When MnAu6Ag2 (space group No. 12) (+2.4% (100) biaxial strain, out-of-plane dimension fixed) is calculated with PBEsol, the density of electronic states g(E) within roughly 0.2 eV on either side of the Fermi level is 0.314 states/eV per atom, the spin polarisation near the Fermi level is -4.44 %, the maximum site-projected spin moment is 4.153 μB, the strain energy per atom is 18.40 meV per atom and the average in-plane stress (tensile positive) is 6.871 GPa.

When aluminium tetraoxycarbide (space group No. 36) (uniaxial strain ε = +0.5% along [100]) is calculated with MACE-MPA-0 (machine-learned potential), the cell volume per atom is 12.6 A^3/atom. When unstrained Al4CO4 (Cmc21) is measured, the volume is 12.46 Å³/atom (diffraction).

We ran LDA on TaRh4Al5 (space group No. 123) and found that its formation energy is -0.93 eV/atom.

We ran r2SCAN on TiZnAl (space group No. 194) and found that its cell volume per atom is 15.3 A^3/atom.

We ran HSE06 on L10 AuCu (space group P4/mmm) and found that its density of electronic states g(E) within roughly 0.2 eV on either side of the Fermi level is 0.225 states/eV per atom and its average vF is 13.54 10⁵ m/s.

We ran PBEsol on Rb2CaPbBr6 (space group Fm-3m) and found that its cell volume per atom is 38.1 A^3/atom.

When Mo3Se2Te4 (space group No. 156) is calculated with HSE06+D3(BJ), the computed smallest direct gap is 0.677 eV.

We ran SevenNet-l3i5 (machine-learned potential) on MgZn2Te3 (space group No. 119) and found that its formation energy is -0.61 eV/atom.

When CAsF5N2OTe2 (space group No. 14) is calculated with SevenNet-0+D3(BJ) (machine-learned potential) (remark: doubtful: it relaxed to a cell whose proportions differ from the given one's by over 8%), the formation energy is -0.98 eV/atom.

When Ta4Ir (space group No. 87) is calculated with MGGAC, the density of electronic states g(E) within roughly 0.2 eV on either side of the Fermi level is 0.551 states/eV per atom.

When In2Ga2SSe5 (space group No. 164) is calculated with r2SCAN+D3(BJ) (remark: doubtful: the average over energy may be far from the value at the Fermi level itself, and can even change the other way), the density of electronic states g(E) within roughly 0.2 eV on either side of the Fermi level is 0.229 states/eV per atom.

We ran vdW-DF-cx on CdHfF6 (space group No. 148) and found that its CBM effective mass is 0.57 m_e.

We ran GFN1-xTB (tight binding) on WPt7 (space group No. 139) and found that its bulk modulus is 187 GPa.

We ran MACE-MPA-0 (machine-learned potential) on Ir7Ag (space group No. 225) and found that its Voigt–Reuss–Hill shear modulus is 178.1 GPa, its Hill-averaged Young's modulus is 458.8 GPa, its elastic constant C11 is 541.9 GPa, its elastic constant C12 is 270.0 GPa, its elastic constant C44 is 213.4 GPa and its Poisson's ratio from the Hill-averaged bulk and shear moduli is 0.288.

When MgAgCd2Te4 (space group No. 40) is calculated with HSE06, the density of electronic states g(E) within roughly 0.4 eV on either side of the Fermi level is 0.420 states/eV per atom.

When Ga2ScAl3N4P2 (space group Cm) (+2% biaxial strain in the (001) plane) is calculated with CAM-B3LYP, the computed smallest direct gap is 3.815 eV.

We ran DD-RSH-CAM on RhC6N6H3 (space group No. 162) (at the lattice parameters of CoC6N6H3) and found that its computed smallest direct gap is 9.850 eV.

We ran vdW-DF3-opt1 on Mo2Pt2Se5Te3 (space group Pm) (remark: doubtful: it includes the strain energy of another functional's geometry) and found that its formation energy is -0.23 eV/atom.

We ran PBEsol on Rb2Na2Pb4SbAs3 (space group No. 8) (remark: doubtful: the gap is so narrow that the bands may be inverted) and found that its CBM effective mass is 0.24 m_e.

We ran rev-vdW-DF2 on SnIBr2 (space group No. 12) (-3% (001) biaxial strain, out-of-plane dimension fixed) and found that its strain energy per atom is 6.178 meV per atom and its average in-plane stress (tensile positive) is -0.814 GPa.

We ran HSE06 on K2PbCd2Te4 (space group No. 12) (+2% [100] uniaxial strain, lateral dimensions fixed) and found that its mean NN distance is 3.056 Å, its d_min(Pb–first shell) is 3.274 Å and its largest Pb–ligand distance in the first coordination shell is 3.854 Å.

When TiMnInC (space group No. 186) is calculated with PBEsol, the cell volume per atom is 13.3 A^3/atom.

When Bi7SbSe12 (space group No. 6) is calculated with r2SCAN+D3(BJ), the reciprocal of the direction-averaged inverse hole effective mass is 1.282 m_e.

When TiWCoCu (space group Pm) is calculated with SevenNet-0 (machine-learned potential) (remark: doubtful: it relaxed to a cell whose proportions differ from the given one's by over 8%), the formation energy is -0.12 eV/atom.